cubic WSTe (space group F-43m, #216) by DFT-LDA → cell volume per atom 21.4 Å^3/atom
cubic Mg2Si (space group Fm-3m, #225), -1.6% [111] uniaxial strain by PET-MAD-S 1.6 (machine-learned potential) → cell volume per atom 20.9 Å^3/atom [observed: unstrained Mg2Si (Fm-3m): volume 21.22 Å³/atom (diffraction)]
1T-TiLiS2 (space group P-3m1, #164) by r2SCAN meta-GGA → cell volume per atom 15.9 Å^3/atom [observed: volume 16.03 Å³/atom (diffraction)]
antifluorite Na2S (space group Fm-3m, #225), +2% (001) biaxial strain by vdW-DF → cell volume per atom 25.2 Å^3/atom [observed: unstrained Na2S (Fm-3m): volume 23.39 Å³/atom (diffraction)]
C15 ZrMo2 (space group Fd-3m) by DFT (PBEsol) → cell volume per atom 17.8 Å^3/atom [observed: volume 18.20 Å³/atom (diffraction)]
B2 AlCo (space group Pm-3m, #221), -1% (001) biaxial strain by DFT (PBEsol) → cell volume per atom 11.1 Å^3/atom
GaN, -0.8% (11-20) biaxial strain by GFN1-xTB (tight binding) → cell volume per atom 12.8 Å^3/atom [observed: unstrained GaN (P63mc): volume 11.52 Å³/atom (diffraction)]
WC-type NbN, under 3 GPa pressure by AM05 → cell volume per atom 10.5 Å^3/atom [observed: NbN (P-6m2) at ambient pressure: volume 10.44 Å³/atom (diffraction)]
tetragonal In2BAs3 (space group I-4m2, #119) by DFT (PBE) → cell volume per atom 23.9 Å^3/atom
tetragonal Bi2YO4Cl (space group P4/mmm, #123) by rVV10 → cell volume per atom 17.1 Å^3/atom [observed: volume 16.46 Å³/atom (diffraction)]
tetragonal GaSc2N3 (space group I4/mmm, #139) by r2SCAN meta-GGA → cell volume per atom 10.9 Å^3/atom
KO (space group P63/mmc) by rev-vdW-DF2 → cell volume per atom 17.9 Å^3/atom [observed: KO (Cmce): volume 19.10 Å³/atom (diffraction)]
antifluorite K2Te, under 3 GPa pressure by PBE+D4 → cell volume per atom 39.1 Å^3/atom [observed: K2Te (Fm-3m) at ambient pressure: volume 45.15 Å³/atom (diffraction)]
ω-Ti by GFN1-xTB (tight binding) → cell volume per atom 18.2 Å^3/atom [observed: Ti (P63/mmc): volume 17.64 Å³/atom (diffraction)]
Ge, under 2 GPa pressure by SCAN → cell volume per atom 22.2 Å^3/atom [observed: Ge (Fd-3m) at ambient pressure: volume 22.64 Å³/atom (298 K, diffraction)]
tetragonal CsBr2F (space group P4/mmm, #123), +1% (001) biaxial strain by DFT (PBEsol) → cell volume per atom 33.0 Å^3/atom
AlB2-type TaB2 (space group P6/mmm) by DFT (PBEsol) → cell volume per atom 9.0 Å^3/atom [observed: volume 8.81 Å³/atom (diffraction)]
tetragonal CuRuW2 (space group I4/mmm, #139) by r2SCAN meta-GGA → cell volume per atom 14.2 Å^3/atom
hexagonal CdTe (space group P63/mmc, #194) by MACE-MPA-0 (machine-learned potential) → cell volume per atom 29.0 Å^3/atom [observed: CdTe (F-43m): volume 34.01 Å³/atom (diffraction)]
hexagonal SnAuLa (space group P63mc, #186) by DFT (PBE) → cell volume per atom 26.5 Å^3/atom
cubic Ni3Si (space group Pm-3m, #221) by DFT (PBEsol) → cell volume per atom 10.4 Å^3/atom
rhombohedral InScN2 (space group R3m, #160) by DFT (PBEsol) → cell volume per atom 14.7 Å^3/atom
orthorhombic Al6TiTa (space group Cmmm, #65) by RPBE → cell volume per atom 16.1 Å^3/atom
scheelite-type NaO4Re by DFT (PBEsol) → cell volume per atom 13.9 Å^3/atom
CaCu2 (space group I4/mmm) by DFT (PBEsol) → cell volume per atom 17.5 Å^3/atom
c-BAs, -1.5% (001) biaxial strain by GFN1-xTB (tight binding) → cell volume per atom 12.8 Å^3/atom [observed: unstrained BAs (F-43m): volume 13.63 Å³/atom (diffraction)]
trigonal ScGaN2 (space group P3m1, #156) by r2SCAN meta-GGA → cell volume per atom 13.0 Å^3/atom
trigonal Pt2RhIr (space group P3m1, #156) by DFT (PBEsol) → cell volume per atom 14.5 Å^3/atom
ZnTe (space group F-43m), +1% uniaxial strain along [111] by PBE+D3 → cell volume per atom 28.6 Å^3/atom [observed: unstrained ZnTe (F-43m): volume 28.22 Å³/atom (diffraction)]
cubic K3P (space group Fm-3m, #225) by SevenNet-l3i5 (machine-learned potential) → cell volume per atom 31.9 Å^3/atom
ZnO, +2% [0001] uniaxial strain by DFT (PBEsol) → cell volume per atom 11.9 Å^3/atom [observed: unstrained ZnO (P63mc): volume 11.90 Å³/atom (298 K, diffraction)]
epsilon-ZrH2, under 8 GPa pressure by DFT (PBEsol) → cell volume per atom 8.5 Å^3/atom [observed: ZrH2 (I4/mmm) at ambient pressure: volume 9.13 Å³/atom (diffraction)]